Simulation summary

At the DFT (PBEsol) level, alpha′-InAg<sub>3</sub> [Pm-3m] (+1.5% biaxial (110) strain at constant perpendicular cell length) shows a mean distance to the nearest neighbour of 2.926 Å, a shortest distance from Ag to its first shell of neighbours of 2.926 Å and a longest distance from Ag to its first shell of neighbours of 2.970 Å.

At the DFT (PBE) level, rhombohedral barium titanium oxide (biaxially strained by +3% in the (0001) plane) (remark: without LO-TO splitting) shows a highest zone-center phonon frequency of 542 cm-1. In the lab, unstrained BaTiO3 (R3m) shows a highest zone-centre phonon of 522 cm⁻¹ (single crystal, Raman scattering).